First-principles data

[RPBE] Hf2TiSiO8 in I-4m2, +1.2% shear strain between [110] and [001]: calculated electronic band gap = 3.89 eV
[LDA] Co2Au2In3Al3 in Pm, +2.4% biaxial strain in the (001) plane, other dimensions held: calculated electronic band gap = 0.00 eV
[PW91] CdZnSe2 in R3m, +4.5% biaxial strain in the (0001) plane, other dimensions held: calculated electronic band gap = 0.53 eV [experiment: unstrained CdZnSe2 (alloy, F-43m): band gap 2.1 eV (experimental value quoted from Adachi's 2009 compilation)]
[HSE06@PBE] orthorhombic SiSe2 in Ibam, -0.75% biaxial strain in the (001) plane: calculated electronic band gap = 2.55 eV [experiment: unstrained SiSe2 (phase not stated): band gap 2.4 eV]
[TPSS] monoclinic LiBO2: calculated electronic band gap = 6.07 eV [experiment: optical gap 7.56 eV (vacuum-UV transmission cutoff)]
[PBE] BaCaCd4Sb4 in P2/m: calculated electronic band gap = 0.00 eV
[revPBE] Ga4N3Bi in P-4m2: calculated electronic band gap = 0.00 eV
[PBE0@PBE] Na2AlInSi4O12 in C2, +2.4% biaxial strain in the (001) plane, other dimensions held: calculated electronic band gap = 6.48 eV
[PBE] vacancy-ordered double perovskite Cs2SnCl6 in Fm-3m, -1% biaxial strain in the (001) plane: calculated electronic band gap = 2.62 eV [experiment: unstrained Cs2SnCl6 (Fm-3m): optical gap 4.53 eV (powder, diffuse reflectance)]
[MS2] Zr3N2O3 in Cmcm, +1% uniaxial strain along [001] (remark: doubtful: the k-points may have missed a band edge, or a crossing of bands): calculated electronic band gap = 3.15 eV
[PBE] Zr5CuPb3 in P6_3/mcm, +0.5% biaxial strain in the (0001) plane: calculated electronic band gap = 0.00 eV
[r²SCAN] InAl2BP4 in P3m1: calculated electronic band gap = 0.39 eV
[HSE06] orthorhombic V2O5 in Pmmn: calculated electronic band gap = 3.23 eV [experiment: band gap 2.2 eV (indirect)]
[LDA] zinc-blende SiGe in F-43m, +2% uniaxial strain along [111]: calculated electronic band gap = 0.42 eV [experiment: Si0.5Ge0.5 (alloy, amorphous): optical gap 1.43 eV (film, hydrogenated a-Si,Ge:H, about 50 at.% Ge, magnetron sputtered, Tauc plot)]
[SCAN] Zr3TiO6Se2 in Pm, at 3 GPa: calculated electronic band gap = 1.14 eV
[HSE06@PBE] HfGe4SiN8 in C2/m: calculated electronic band gap = 2.24 eV
[PBE0@PBE] orthorhombic PbF2: calculated electronic band gap = 6.43 eV [experiment: PbF2 (CaF2 type, Fm-3m): band gap 5.0 eV (approximate)]
[PBE0@PBE] calcite (CaCO3): calculated electronic band gap = 8.01 eV
[HSE06@PBE] SnGe3Si2N8 in Imm2, -1% biaxial strain in the (001) plane: calculated electronic band gap = 3.51 eV
[PBE0@PBE] SnSi3C4 in P-43m, -0.5% biaxial strain in the (111) plane: calculated electronic band gap = 3.14 eV
[LDA] AgCo2Ni in P4mm, on the lattice of FeCo2Ni: calculated electronic band gap = 0.00 eV
[PBEsol] HfZrV2Si2Ge2 in Pmm2, -1.5% uniaxial strain along [001]: calculated electronic band gap = 0.00 eV
[PBEsol] CuCd5O6 in P31m: calculated electronic band gap = 0.00 eV
[PBEsol] Ta2As3P in Cm, +1% uniaxial strain along [001]: calculated electronic band gap = 0.00 eV
[PBEsol] GeSi11 in R3: calculated electronic band gap = 0.28 eV
[optB86b-vdW] NaMgBO3 in C2/c: calculated electronic band gap = 3.92 eV
[LDA] full-Heusler TaFe2Al in Fm-3m: calculated electronic band gap = 0.21 eV
[GLLB-SC] Al4Sb3As in Amm2, +0.8% biaxial strain in the (001) plane: calculated electronic band gap = 1.10 eV
[TPSS] Ti3Nb3C4 in P-3m1, at 10 GPa: calculated electronic band gap = 0.00 eV
[rev-vdW-DF2] chalcopyrite AgInSe2 in I-42d: calculated electronic band gap = 0.00 eV [experiment: band gap 1.24 eV (chalcopyrite, 300 K)]
[HSE06@PBE] CdZnS2 in R3m, +3.38% shear strain between [11-20] and [1-100]: calculated electronic band gap = 2.14 eV
[PBEsol] Cr3Si-type Mo3Al, -1.2% biaxial strain in the (001) plane: calculated electronic band gap = 0.00 eV [experiment: unstrained Mo3Al (Pm-3n): band gap 0 eV (a metal, no gap)]